| Crystal | Space group | Case | Method | Remark | Result | observed |
|---|---|---|---|---|---|---|
| BaPtSi | P2₁3, #198 | - | rSCAN | - | calculated Eg 0.00 eV | - |
| Ta5Cr2 | R-3m | +1.5% biaxial strain in the (0001) plane | r2SCAN | - | DOS within ~0.2 eV of EF 1.004 states/eV per atom; energy difference ΔE with respect to the unstrained lattice 7.102 meV per atom; avg. in-plane stress (+ = tension) 4.702 GPa | - |
| TiNi₄Al₅ | P4/mmm, #123 | -2% biaxial strain in the (001) plane | LDA | - | DOS within ~0.2 eV of EF 0.507 states/eV per atom | - |
| AlGaN₂ | P3m1, #156 | P3m1 order with 12% unlike pairs | PBEsol | - | relative energy vs. the P3m1 ordering with 25% heteroatomic pairs -0.908 meV per atom | - |
| MnCoFe6Pt2Ni6 | Cm | - | PBEsol | - | cell length a 10.13 Å; b 5.055 Å; c 8.787 Å; density 10.74 g/cc; mean nearest-neighbour (NN) spacing 2.482 Å; ∠(a, c) of the conventional cell 125.1 ° | - |
| LaMnO₃ | C2/m, #12 | - | r2SCAN | not the ground state | average volume per atom 12.1 Å3/atom | LaMnO3 (Pnma): volume = 12.14 Å³/atom (diffraction) |
| Mg₆O₅Se | C2/m, #12 | - | HSE06 | - | calculated Eg 4.21 eV | - |
| ScAg₂AsS₄ | P2/m, #10 | - | r2SCAN | - | E_form -0.74 eV atom⁻¹ | - |
| Pb₂CuInO₃S | P4/nmm, #129 | - | PBEsol | doubtful: the gap is so narrow that the bands may be inverted | hole conductivity effective mass (directional harmonic mean) 1.980 mₑ | - |
| Sn₂Zn₂SeTe₃ | R3̄m, #166 | - | PET-OMAD-S (machine-learned potential) | - | Hill-averaged shear modulus GH 20.43 GPa; Hill-averaged Young's modulus 54.41 GPa; elastic constant C11 72.38 GPa; elastic constant C12 41.01 GPa; elastic constant C13 43.70 GPa; elastic constant C33 86.49 GPa | - |
| Ba₂Se₃ | P1̄, #2 | - | LDA | - | calculated Eg 1.19 eV | - |
| Hf₂GaC | R3m, #160 | at 4 GPa | SCAN+rVV10 | doubtful: the average over energy may be far from the value at the Fermi level itself, and can even change the other way | DOS within ~0.2 eV of EF 0.247 states/eV per atom | - |
| Mg₂SbN₃ | C2/c, #15 | - | revM06 | - | calculated Eg 4.54 eV | - |
| B₅N₄As | Imm2, #44 | - | r2SCAN | - | DOS within ~0.2 eV of EF 0.017 states/eV per atom | - |
| CsRbNiH4 | I-4m2 | - | PET-OMat-S (machine-learned potential) | without LO-TO splitting | highest Γ-point phonon frequency 1773 cm-1 | - |
| CoCu₃ | Pm3̄m, #221 | spins tetrahedral | HSE06 | - | total magnetic moment per atom 0.00 Bohr magnetons per atom | - |
| Mo₂VS₆ | C2/m, #12 | - | HSE06 | doubtful: the run may have ended in a false, metastable or unconverged electronic or spin state | total magnetic moment per atom 0.02 Bohr magnetons per atom | - |
| Sr₂LuO₃F | P4/nmm, #129 | on the lattice of Sr2ScO3F | CAM-B3LYP | - | calculated Eg 7.74 eV | - |
| MgLi₂PbS₄ | I4̄2m, #121 | - | r2SCAN | - | calculated direct band gap 1.611 eV | - |
| Hg₄Se₃S | Pm, #6 | - | HSE06+D3(BJ) | - | calculated Eg 1.85 eV | - |
| Hf3TiS5Se3 | P3m1 | - | TM | doubtful: it includes the strain energy of another functional's geometry | E_form -1.51 eV atom⁻¹ | - |
| SO₂Cl₂ | Fdd2, #43 | at 2 GPa | HLE17 | - | calculated direct band gap 4.506 eV | - |
| Rh₇Ge | Pmm2, #25 | - | PBEsol+DMFT | - | calculated Eg 0.00 eV | - |
| C₁₂H₁₈Cd₂Cl₄N₆Te₂ | P1̄, #2 | - | HSE06+D3 | doubtful | electron effective mass m* 4.71 mₑ | - |
| Tl₂PbBr₄ | C2/m, #12 | - | mBEEF | - | calculated direct band gap 2.757 eV | - |
| TiGeO₄ | C2/m, #12 | - | evGW0@r2SCAN | - | calculated Eg 5.06 eV | - |
| ScNi₆Zn | P6̄m2, #187 | - | SevenNet-l3i5 (machine-learned potential) | - | Hill-averaged shear modulus GH 48.28 GPa; Hill-averaged Young's modulus 132.2 GPa; elastic constant C11 221.6 GPa; elastic constant C12 143.6 GPa; elastic constant C13 123.7 GPa; elastic constant C33 289.4 GPa | - |
| TaNbPdTe₆ | Cm, #8 | - | MS-B86bl | doubtful: it includes the strain energy of another functional's geometry | E_form -0.40 eV atom⁻¹ | - |
| URh₂Ge₂ | I4/mmm, #139 | +1.6% uniaxial strain along [100] | HSE12s | - | calculated Eg 0.00 eV | unstrained URh2Ge2 (phase not stated): band gap = 0 eV (a metal, no gap) |
| AuSnBi | R3̄m, #166 | - | HISS | - | calculated Eg 0.00 eV | - |
| MgCd₂SeTe₂ | Immm, #71 | - | r2SCAN | - | minimum optical phonon frequency ω_min at the Γ point (imaginary modes negative) -53.90 cm-1 | - |
| α-cristobalite SiO₂ | - | +2.25% shear strain between [001] and [100] | non-SCC DFTB (tight binding) | - | energy difference ΔE with respect to the unstrained lattice 1.511 meV per atom; shear component of the stress tensor 1.591 GPa | - |